Relaxed structures from a DFT study of Pt on Sb's site in Sb2Se3 (Pnma)

They can include metastable forms and reference structures, such as a clean host or a free molecule. Learned potentials proposed many of the starting structures, and made any amorphous part.

A periodic cell (PtSb23Se36, charge -1), relaxed in r2SCAN+rVV10 with forces of up to 0.12 eV/Å left:
60
Lattice="0 0 -11.609 0 -11.9659 0 -12.0115 0 0" pbc="T T T"
Sb -4.292 -4.951 -11.151
Sb -4.277 -0.962 -11.15
Sb -4.27 -8.936 -11.148
Se -10.463 -8.66 -11.007
Se -10.517 -1.324 -11.02
Se -10.562 -5.015 -10.92
Pt -10.948 -10.973 -10.427
Se -6.659 -8.949 -10.096
Se -6.664 -4.967 -10.06
Se -6.661 -0.983 -10.1
Sb -11.858 -3.067 -9.655
Sb -11.821 -6.953 -9.606
Se -3.471 -10.944 -9.355
Se -3.492 -6.962 -9.329
Se -3.496 -2.957 -9.335
Se -9.549 -10.966 -8.382
Se -9.621 -3.037 -8.089
Se -9.603 -6.941 -8.029
Sb -5.648 -10.921 -7.778
Sb -5.653 -6.925 -7.741
Sb -5.652 -2.943 -7.733
Se -0.733 -9.022 -7.291
Se -0.729 -0.944 -7.286
Se -0.727 -4.968 -7.127
Sb -10.295 -0.939 -6.518
Sb -10.323 -9.036 -6.444
Se -4.482 -8.934 -6.386
Se -4.476 -4.93 -6.384
Se -4.482 -0.931 -6.379
Sb -10.306 -4.989 -6.157
Sb -1.711 -7.026 -5.363
Sb -1.707 -2.904 -5.357
Se -7.595 -10.993 -5.164
Sb -1.737 -10.953 -5.179
Se -7.573 -6.998 -5.152
Se -7.576 -3.008 -5.155
Se -11.315 -7.027 -4.365
Se -11.339 -2.946 -4.327
Se -11.355 -10.954 -4.208
Sb -6.403 -9 -3.814
Sb -6.419 -4.998 -3.759
Sb -6.4 -1.008 -3.815
Se -2.512 -4.978 -3.56
Se -2.477 -9.009 -3.381
Se -2.476 -0.921 -3.364
Se -8.565 -8.957 -2.212
Se -8.603 -4.974 -2.217
Se -8.565 -0.99 -2.205
Sb -0.193 -8.864 -1.971
Sb -0.409 -4.974 -1.976
Sb -0.159 -1.061 -2.017
Se -5.393 -10.949 -1.476
Se -5.37 -6.956 -1.475
Se -5.378 -2.984 -1.474
Se -1.58 -6.942 -0.594
Se -1.566 -2.994 -0.628
Sb -7.783 -10.957 -0.404
Sb -7.761 -6.975 -0.409
Sb -7.769 -2.978 -0.402
Se -0.868 -10.964 -0.336
